## coesite (silicon(IV) oxide) (C2/c), +2.25% biaxial strain parallel to (001), zero out-of-plane strain
HSE06@PBE results
theoretical VBM–CBM gap: 7.41 eV
observed: unstrained SiO2 (amorphous, fused silica): band gap = 9.0 eV (298 K)

## tetragonal In3P2Sb (I-4m2)
DFT (PBEsol) results
remark: doubtful
elastic stiffness c44: 32.81 GPa
ν_H: 0.318
empirically predicted hardness H_V: 3.578 GPa
longitudinal acoustic velocity (polycrystalline average): 4.140 km/s
transverse wave speed c_T in a polycrystalline solid: 2.138 km/s
Debye temperature from elastic wave velocities: 234.1 K

## cubic Sn5C3 (P-43m)
DFT (PBEsol) results
V/N: 20.0 Å³ per atom

## ZnSiN2 (P3m1)
DFT (PBE) results
lowest zone-center optical phonon frequency (negative if imaginary): 157.7 cm-1

## tetragonal ZnCdMg2O4 (P4/mmm), -0.5% biaxial strain parallel to (100)
WC results
remark: doubtful: the gap is so narrow that the bands may be crossed or inverted
theoretical VBM–CBM gap: 0.13 eV

## monoclinic cadmium tetraphosphide (CdP4) (P21/c), +0.75% strain applied along the [001] axis
DFT (PBEsol) results
V/N: 20.1 Å³ per atom
observed: unstrained CdP4 (P21/c): volume = 20.67 Å³/atom (diffraction)

## trigonal SnSTe (P3m1), P = 4 GPa
PBE+D3(BJ) results
V/N: 24.0 Å³ per atom

## orthorhombic aluminum orthotantalate (AlTaO4) (Cmc21), +1.5% biaxial strain parallel to (001)
DFT (PBEsol) results
remark: doubtful
average electron effective mass: 2.29 m0

## tetragonal VHfN2 (P4/mmm)
SevenNet-0 (machine-learned potential) results
isotropic shear modulus μ (Hill approximation): 57.29 GPa
VRH-averaged elastic modulus E: 161.1 GPa
elastic stiffness c11: 346.6 GPa
elastic stiffness c12: 282.4 GPa
elastic stiffness c13: 177.0 GPa
elastic stiffness c33: 645.4 GPa

## monoclinic ordered In0.5Ga0.5As (Cm), -1.2% strain applied along the [100] axis
DFT (PBE) results
unit-cell edge length a: 21.70 Å
length of lattice vector b: 4.243 Å
cell length c: 7.305 Å
calculated density: 5.235 g cm⁻³
average distance from each atom to its closest neighbor: 2.530 Å
shortest As nearest-neighbour distance: 2.463 Å

## cubic AgKGeF6 (F-43m)
PET-MAD-S 1.6 (machine-learned potential) results
lowest zone-center optical phonon frequency (negative if imaginary): -51.17 cm-1

## trigonal Nb2Ti2ZrHfN6 (P3m1), +2.4% biaxial strain parallel to (0001)
DFT (PBEsol) results
density of states within about 0.4 eV of the Fermi energy: 0.406 states/eV per atom
⟨σ_∥⟩ (tension positive): 9.836 GPa

## tetragonal ordered In0.75Ga0.25Te (I422), -2.4% strain applied along the [001] axis
LAK results
remark: doubtful: the gap is so narrow that the bands may be crossed or inverted
theoretical E_g^dir: 0.063 eV

## monoclinic ZnMgAs2O7 (C2)
HSE06@PBE results
theoretical E_g^dir: 4.685 eV

## tetragonal FeMnAs (P4/nmm), +1.5% biaxial strain parallel to (001)
DFT (PBEsol) results
perpendicular strain ε_⊥ along the (001) normal: -1.004 %

## tetragonal copper(I) gallium oxide (CuGaO2) (I4mm), P = 16 GPa
r²SCAN+D3(BJ)-ATM results
average band velocity magnitude at E_F: 6.070 10⁵ m/s